Calculated properties

Q: What does DFT-HSE06 give for the V(N)× defect (site 2 of 3) in Hf6N5 (C2/m) (33-atom cell)?
A: The electronic density of states near the Fermi level (within about 0.4 eV) is 0.297 states/eV per atom.

Task: estimate the DFT-r2SCAN result for the La(i)× defect in CoRuLaB2 (I-4m2) (25-atom cell).
Answer: largest displacement of a host atom 0.740 Å

Task: estimate the LAK result for rock salt magnesium telluride (remark: doubtful).
Answer: electron effective mass 0.22 mₑ

Task: estimate the DFT-r2SCAN result for the paramontroseite vanadium dioxide(100) surface (4.6 Å film).
Answer: magnetization M 0.3 Bohr magnetons per atom

Q: What does HSEsol give for the Cd3BeS4(100) surface (I-42m) (8.4 Å film)?
A: The calculated energy gap is 1.6 eV.

Task: estimate the SevenNet-l3i5 (machine-learned potential) result for the Ta(Ti) defect in RhTi2 (I4/mmm) (1 in 18).
Answer: substitution energy 0.3 eV

Task: estimate the r2SCAN+SOC result for the Zr3S(010) surface (Cmcm) (5.0 Å film).
Answer: electronic density of states near the Fermi level (within about 0.2 eV) 1.212 states/eV per atom

Q: What does DFT (LDA) give for Cd6Se4TeS (C222) (remark: doubtful: the gap is so narrow that the bands may be inverted)?
A: The electron effective mass is 0.04 mₑ.

Task: estimate the MACE-MPA-0 (machine-learned potential) result for a neutral Nb interstitial in HfNbInC (P-3m1) (32-atom cell, from the pure elements).
Answer: formation energy E_f 4.4 eV

Task: estimate the DFT-PBEsol result for Co substituting for Hg in Cu2HgSnS4 (I-42m) (1 in 4) (remark: doubtful: the moment doesn't fit the electron count, so bands are partly filled on this k-mesh).
Answer: calculated HOMO-LUMO energy gap ΔEHL 0.000 eV

Task: estimate the DFT-HSE06 result for the Ni(In) defect in body-centered tetragonal indium (1 in 32).
Answer: substitution energy 0.5 eV

Q: What does DD-RSH-CAM give for stannous bromide (SnBr2) (Pnma)?
A: The calculated largest eigenvalue gap in the neighborhood of the Fermi level is 3.512 eV and the calculated HOMO-LUMO energy gap ΔEHL is 3.512 eV.
As measured, SnBr2 (Pnma) has a band gap of 3.4 eV (powder, 300 K, diffuse reflectance).